Calculated properties

Compound & Symmetry & System & Functional & Remark & Highest zone-center phonon frequency [cm⁻¹] & measured \\
\hline
MgHgZnSe$_{3}$ & Cm, No. 8 & - & DFT-PBEsol & without LO-TO splitting & 283 & - \\
In$_{4}$Al$_{3}$P$_{2}$Sb$_{5}$ & R3m, No. 160 & using the In$_{4}$Al$_{3}$As$_{2}$Sb$_{5}$ cell parameters & DFT-PBEsol & without LO-TO splitting & 398 & - \\
AlBNP & Pmm2, No. 25 & (010) biaxial strain, ε$_{∥}$ = -3%, ε$_{⊥}$ = 0 & DFT-PBEsol & without LO-TO splitting & 864 & - \\
TaV$_{2}$C$_{2}$ & Immm, No. 71 & - & hybrid DFT (HSE06) & without LO-TO splitting & 743 & - \\
KScO2 & R3m & - & DFT-PBEsol & without LO-TO splitting & 520 & - \\
Rb$_{2}$LiRhBr$_{6}$ & P$\bar{3}$m1, No. 164 & +1% axial strain in the [11$\bar{2}$0] direction & DFT-PBEsol & without LO-TO splitting & 291 & - \\
RhAsSe & P2$_{1}$3, No. 198 & - & DFT-PBEsol & without LO-TO splitting & 277 & - \\
Co$_{2}$LiSn & Fm$\bar{3}$m, No. 225 & using the Co$_{2}$FeSn cell parameters & PET-OMat-S (machine-learned potential) & without LO-TO splitting & 400 & - \\
Ti$_{2}$RhPdGa$_{2}$ & P$\bar{6}$m2, No. 187 & - & DFT-PBEsol & without LO-TO splitting & 303 & - \\
Na$_{3}$BiSe$_{4}$ & Cmmm, No. 65 & - & DFT (r2SCAN) & doubtful: it relaxed to a cell whose proportions differ from the given one's by over 8%; without LO-TO splitting & 196 & - \\
BaCuGe3 & I4mm & - & DFT (r2SCAN) & without LO-TO splitting & 203 & - \\
InPbS$_{3}$ & P$\bar{3}$1m, No. 162 & - & DFT (LDA) & without LO-TO splitting & 310 & - \\
rock-salt ScS & Fm-3m & +3.6% uniaxial strain along [110] & DFT (r2SCAN) & without LO-TO splitting & 321 & - \\
ordered Mg$_{0.4}$Cd$_{0.6}$Se$_{0.6}$Te$_{0.4}$ & R3m, No. 160 & -3.6% strain along the [0001] axis, no transverse cell relaxation & hybrid DFT (HSE06) & without LO-TO splitting & 327 & - \\
ZrHf3N4 & I4/mmm & - & DFT-PBEsol & without LO-TO splitting & 525 & - \\
ScRhPt₂ & P4/mmm, No. 123 & +2% [100] uniaxial strain, lateral dimensions fixed & HISS & without LO-TO splitting & 242 & - \\
ZrSi$_{3}$CGe$_{3}$ & R3m, No. 160 & - & DFT (r2SCAN) & without LO-TO splitting & 693 & - \\
TiV$_{3}$C$_{2}$ & P3m1, No. 156 & - & hybrid DFT (HSE06) & without LO-TO splitting & 681 & - \\
WSSe & P$\bar{6}$m2, No. 187 & applied [1$\bar{1}$00]–[0001] shear of +3.6% & GFN1-xTB (tight binding) & doubtful: it relaxed to a cell whose proportions differ from the given one's by over 8%; without LO-TO splitting & 438 & WSSe (Janus 2H-type monolayer, P3m1): highest zone-centre phonon = 423 cm⁻¹ (monolayer, 10 K, Raman) \\
CsNbCl$_{6}$ (caesium hexachloroniobate(V)) & R$\bar{3}$, No. 148 & at 6 GPa & DFT-PBEsol & without LO-TO splitting & 387 & - \\
rhombohedral indium(II) selenide & - & -3% strain along the [1$\bar{1}$00] axis, no transverse cell relaxation & rVV10 & without LO-TO splitting & 218 & unstrained InSe (gamma (layered), R3m): highest zone-centre phonon = 227 cm⁻¹ (Raman) \\
Ca₃MnC₄ & C2/m & - & DFT-PBEsol & without LO-TO splitting & 1520 & - \\
YLuTaAsO$_{8}$ & I$\bar{4}$m2, No. 119 & - & DFT (r2SCAN) & without LO-TO splitting & 947 & - \\
ScCu$_{2}$GaO$_{4}$ & P$\bar{3}$m1, No. 164 & - & DFT-PBEsol & without LO-TO splitting & 744 & - \\